Computed values

With HSE06@PBE, we obtain for t-HfO2 (uniaxially strained by +3% along [001], zero transverse strain) a calculated smallest direct gap of 6.595 eV. Measurements on unstrained HfO2 (monoclinic, P21/c) find a smallest direct gap of 5.61 eV (powder, 300 K, diffuse reflectance).
With WC, we obtain for monoclinic ScGaAl2N4 (scandium gallium aluminum nitride) (Pm) (+2.25% uniaxial deformation along [010]) a calculated smallest direct gap of 3.016 eV.
Calculations on orthorhombic HfZr3O8 (hafnium zirconium oxide) (C222) (+3% biaxial strain in (100), no Poisson relaxation) with HSE06@PBE yield a calculated smallest direct gap of 6.005 eV.
Calculations on tetragonal La2ScAlO6 (lanthanum scandium aluminum oxide) (I4/m) (+1% uniaxial deformation along [100]) with DFT (PBE) yield a calculated smallest direct gap of 3.475 eV.
Calculations on α-Ga2O3 (R-3c) (-1% uniaxial strain along [0001]) with r2SCAN meta-GGA yield a calculated smallest direct gap of 3.643 eV. In experiments on unstrained Ga2O3 (α (corundum), R-3c), the smallest direct gap is 5.3 eV.
Calculations on Sr2ZrTiO6 (P4mm) with DFT (PBE) yield a calculated smallest direct gap of 2.338 eV.
Calculations on orthorhombic InGa2Al2As5 (indium gallium aluminum arsenide) (Imm2) with HSE06@PBE yield a calculated smallest direct gap of 1.143 eV.
With HSE06@PBE, we obtain for monoclinic AlInGa4N6 (aluminum indium gallium nitride) (Cm) a calculated smallest direct gap of 2.688 eV.
Calculations on orthorhombic YGaN2 (yttrium gallium nitride) (Pmc21) with r2SCAN meta-GGA yield a calculated smallest direct gap of 1.692 eV.
Calculations on a sheet of WMoSe4 (tungsten molybdenum selenide) (+0.8% uniaxial strain along the shortest lattice vector) with HSE06@PBE yield a calculated smallest direct gap of 2.048 eV.
Calculations on trigonal CdHgSSe (P3m1) with HSE06 hybrid DFT yield a calculated smallest direct gap of 0.731 eV.
With r2SCAN meta-GGA, we obtain for tetragonal HfGeO4 (P-4m2) (pressurized to 3 GPa) a calculated smallest direct gap of 1.856 eV.